compound  symmetry  system  experiment  functional  remark  result
GaRuMg  No. 107  (110) slab, thickness t = 9.0 Å  -  DFT (PBEsol)  -  WF 4.28 eV
MnPd9Au2  P4/mmm  Zn substituting for Au, 1 in 4  -  r2SCAN meta-GGA  -  lattice constant a 3.918 Å; c-axis lattice parameter 11.84 Å; average distance from the dopant site to its 12 nearest neighbors 2.762 Å; volume change per atom -1.112 %
CdZn$_3$SSe$_2$Te  No. 46  -  -  vdW-DF3-opt1  -  calculated energy gap 0.32 eV
Ta3TiVC5  R3m  Hf substituting for Ta (site 3 of 3), 1 in 12  -  r2SCAN meta-GGA  doubtful: the cells may differ in a second way, such as a distortion that only some of them made, so their differences needn't come from the stated change  energy of substitution -0.77 eV
Pd$_5$V  No. 65  -  -  PET-OMat-S (machine-learned potential)  -  lowest optical phonon frequency at Γ (imaginary shown as negative) 113.4 cm-1
ZrNbGa  P4/nmm  neutral Nb vacancy, 24-atom cell  -  r2SCAN meta-GGA  -  density of states N(E) averaged over approximately E$_F$ ± 0.4 eV 0.780 states/eV per atom
RuWNbTi  No. 47  neutral Ru on the W site (RuW), supercell size: 32 atoms, reference: pure elements  -  HSE06 hybrid DFT  doubtful: it includes the strain energy of another functional's geometry  formation energy E$_f$ -1.77 eV
Ca2AuGa  Fm-3m  -  -  DFT-LDA  -  density of states N(E) averaged over approximately E$_F$ ± 0.2 eV 0.584 states/eV per atom; average band velocity magnitude at E$_F$ 7.388 10⁵ m/s
AgPd$_4$Ca$_5$  No. 123  (110) slab, thickness t = 5.0 Å  -  DFT (PBEsol)  -  WF 2.78 eV
Si$_2$Te$_2$I  No. 2  -  -  rVV10  -  lowest optical phonon frequency at Γ (imaginary shown as negative) 27.35 cm-1
InAt$_3$  No. 12  two-dimensional structure, 2 ML  -  r²SCAN+D3(BJ)  doubtful  harmonic average of the effective mass of holes over crystal directions 0.525 m_e
Fe$_6$ScGe$_4$  No. 166  (0001) slab, thickness t = 6.5 Å  -  r²SCAN+rVV10  not the ground state  magnetization M 1.51 μB/atom
Mg5Zn3O8  Pm  -  -  DFT (PBEsol)  -  atomic volume 11.9 Å3/atom
CaThBr6  Pmma  sheet, 2 layers  -  HSEsol+SOC  doubtful: the cell may not be fully relaxed  calculated energy gap 3.15 eV
ZnMg$_2$Si  -  (010) thin film, slab thickness of about 8 Å, indexed in the ordered cell, Mg atoms nearest the surface replaced with Ca  -  BEEF-vdW  -  density of states N(E) averaged over approximately E$_F$ ± 0.2 eV 0.494 states/eV per atom
Al$_6$Cu$_3$Ir  No. 156  (11$\bar{2}$0) slab, thickness t = 8.3 Å  -  DFT (PBEsol)  -  calculated energy gap 0.00 eV
SnMgNa$_2$Se$_4$  No. 82  (100) slab, thickness t = 10.3 Å  -  HISS  -  EA 3.80 eV
Cu$_2$Ag$_7$  No. 12  neutral Ag vacancy defect (VAg) (site 3 of 4), 36-site supercell, μ_Cu at the Cu-rich limit  -  HSE06 hybrid DFT  doubtful: it includes the strain energy of another functional's geometry  formation energy E$_f$ 0.89 eV
Ca4Mg  I4/m  (110) surface, 6.8 Å film  -  TM  doubtful: it includes the strain energy of another functional's geometry  surface energy per unit area 0.61 J/m²
SnTeS$_4$  No. 31  Bi substitutional on Te (BiTe), 1 of 4 replaced  -  r²SCAN+D3(BJ)  doubtful: the moment doesn't fit the electron count, so bands are partly filled on this k-mesh  net μ$_{spin}$ per cell 0.556 Bohr magnetons; maximum local spin moment 0.078 Bohr magnetons
SrZn₂GeSi  I4mm  neutral Si vacancy defect (Vac(Si)), 25-atom cell, chemical potentials of the pure elements  -  SevenNet-l3i5 (machine-learned potential)  -  formation energy E$_f$ 0.39 eV
NaIn2I3  Immm  -  -  TM  -  effective mass of electrons 0.40 m_e
MoNa$_3$O$_3$F$_3$  No. 146  -  volume 13.31 Å³/atom (diffraction)  HSE06 hybrid DFT  -  atomic volume 13.4 Å3/atom
CrTaGe  No. 189  (10$\bar{1}$0) slab, thickness t = 5.8 Å  -  MACE-MPA-0 (machine-learned potential)  -  surface energy per unit area 2.14 J/m²